{"formula": "monoclinic TlAuC4N4", "sg": "C2/m, No. 12", "xc": "HSE06", "calculated minimum vertical gap between the valence and conduction bands [eV]": 5.26}
{"formula": "Hg(NH2)Br", "sg": "Pmma", "xc": "HSE06", "calculated minimum vertical gap between the valence and conduction bands [eV]": 3.55}
{"formula": "tetragonal CsHICl", "sg": "P4/mbm, No. 127", "xc": "r²SCAN+rVV10", "calculated minimum vertical gap between the valence and conduction bands [eV]": 4.19}
{"formula": "rhombohedral CdCN2 (cadmium carbodiimide)", "sg": "R3m, No. 160", "xc": "HSE06", "calculated minimum vertical gap between the valence and conduction bands [eV]": 3.39}
{"formula": "tetragonal MgRbPS4", "sg": "I-4, No. 82", "xc": "r²SCAN+rVV10", "calculated minimum vertical gap between the valence and conduction bands [eV]": 2.89}
{"formula": "In2Sn17", "sg": "C2", "xc": "HSE06", "calculated minimum vertical gap between the valence and conduction bands [eV]": 1.04}
{"formula": "tetragonal LiKSe", "sg": "P4/nmm, No. 129", "xc": "HSE06", "calculated minimum vertical gap between the valence and conduction bands [eV]": 3.64}
{"formula": "RbIrTe2", "sg": "R-3m", "xc": "HSE06", "calculated minimum vertical gap between the valence and conduction bands [eV]": 1.67}
{"formula": "hexagonal AlInTe3", "sg": "P6_1, No. 169", "xc": "HSE06", "calculated minimum vertical gap between the valence and conduction bands [eV]": 1.84, "bandgap calculated with spin–orbit coupling (SOC) [eV]": 1.36}
{"formula": "rhombohedral Sr2AsCl", "sg": "R-3m, No. 166", "xc": "HSE06", "calculated minimum vertical gap between the valence and conduction bands [eV]": 2.05}
{"formula": "trigonal Bi2SrO6", "sg": "P-31m, No. 162", "xc": "HSE06", "calculated minimum vertical gap between the valence and conduction bands [eV]": 2.69}
{"formula": "tetragonal Zn4RbAs3", "sg": "P4/mmm, No. 123", "xc": "HSE06", "calculated minimum vertical gap between the valence and conduction bands [eV]": 0.64, "mass density [g cm⁻³]": 5.17, "decomposition energy (negative if stable) [meV atom⁻¹]": -22, "experimental value": "band gap 0.58 eV (polycrystal, Arrhenius fit of intrinsic resistivity above 595 K)"}
{"formula": "orthorhombic CuBiS2", "sg": "Cmc2_1, No. 36", "xc": "HSE06", "calculated minimum vertical gap between the valence and conduction bands [eV]": 1.62, "experimental value": "CuBiS2 (Pnma): band gap 1.65 eV"}
{"formula": "MgNb2O4", "sg": "Pm", "xc": "HSE06", "calculated minimum vertical gap between the valence and conduction bands [eV]": 2.34}
{"formula": "orthorhombic HfCuCsS3", "sg": "Cmcm, No. 63", "xc": "HSE06", "calculated minimum vertical gap between the valence and conduction bands [eV]": 1.67, "experimental value": "band gap 1.7 eV (powder, diffuse reflectance)"}
{"formula": "KH2ClF6", "sg": "P-1", "xc": "HSE06", "calculated minimum vertical gap between the valence and conduction bands [eV]": 5.69, "mass density [g cm⁻³]": 2.04}